DFT results

We ran GGA-PBEsol on InAgO [Cmme] (remark: doubtful: it includes the strain energy of another functional's geometry) and found that its ΔHf is -0.26 eV/atom.
We ran MACE-MPA-0 (machine-learned potential) on LiNb2O5 [Cmmm] and found that its ΔHf is -2.52 eV/atom.
When Ta3W3C5 [Cm] is calculated with MACE-MPA-0 (machine-learned potential), the ΔHf is -0.33 eV/atom.
We ran PBE+D3(BJ) on ordered VHfS3.5Se0.5 [P3m1] and found that its ΔHf is -1.24 eV/atom.
When BiTi2SbO6 [Cm] is calculated with vdW-DF, the ΔHf is -2.24 eV/atom.
We ran MACE-MPA-0+D3(BJ) (machine-learned potential) on body-centered tetragonal zinc(II) oxide and found that its ΔHf is -1.53 eV/atom. In experiments on ZnO (P63mc), the formation enthalpy is -348.28 kJ/mol (298.15 K).
When ordered Ga0.5Al0.5N [P3m1] (P3m1-ordered, unlike-pair fraction 33%) is calculated with DFT-LDA (remark: doubtful: it includes the strain energy of another functional's geometry), the ΔHf is -1.27 eV/atom.
When Sr2RuZrO6 [I4/m] is calculated with MACE-MPA-0 (machine-learned potential), the ΔHf is -2.66 eV/atom.
When NbMnSi2 [Pmn21] is calculated with GGA-PBEsol, the ΔHf is -0.48 eV/atom.
When ordered PbHf0.5Zr0.5O3 [P4/mmm] is calculated with GGA-PBEsol, the ΔHf is -2.58 eV/atom.
We ran PET-OMAD-S+D3(BJ) (machine-learned potential) on ordered AlSe0.25S0.75 [P3m1] and found that its ΔHf is -0.82 eV/atom.
When manganese phosphorus triselenide [C2/m] is calculated with rev-vdW-DF2, the ΔHf is -0.21 eV/atom.
When InAlPCl [R3m] is calculated with DFT-LDA (remark: doubtful: it includes the strain energy of another functional's geometry), the ΔHf is -0.58 eV/atom.
We ran GGA-PBEsol on AgAlMo2O8 [P2/c] and found that its ΔHf is -2.02 eV/atom.
We ran GGA-PBEsol on NbMoN2 [P-3m1] and found that its ΔHf is -0.89 eV/atom.
When ZnSnO2 [Imma] is calculated with PBE+D3(BJ), the ΔHf is -1.18 eV/atom.
We ran GGA-PBEsol on Y2Sc2AlInAs6 [P2/m] and found that its ΔHf is -0.91 eV/atom.
When GeZnSnO4 [Pmma] is calculated with RPBE (remark: doubtful: it includes the strain energy of another functional's geometry), the ΔHf is -1.13 eV/atom.
We ran DFT-LDA on Ge7C [P3m1] and found that its ΔHf is 0.35 eV/atom.
We ran r²SCAN on tantalum(IV) sulfide [C2/m] (remark: doubtful: it includes the strain energy of another functional's geometry) and found that its ΔHf is -1.19 eV/atom. Experimentally, TaS2 (P63/mmc) has a formation enthalpy of -1.223 eV/atom (powder, Kubaschewski's thermochemical tables).
We ran GGA-PBE on Li4CaN2 [I41/amd] (remark: doubtful: it includes the strain energy of another functional's geometry) and found that its ΔHf is -0.52 eV/atom.
When SrCeO3 [P3m1] is calculated with r²SCAN, the ΔHf is -3.36 eV/atom. When SrCeO3 (Pnma) is measured, the formation enthalpy is -1687 kJ/mol (298.15 K, solution calorimetry in HCl + KI).
When TiHf2NbO8 [P2] is calculated with GGA-PBEsol, the ΔHf is -3.23 eV/atom.
We ran GGA-PBE on ScGaN2 [C2/m] and found that its ΔHf is -0.91 eV/atom.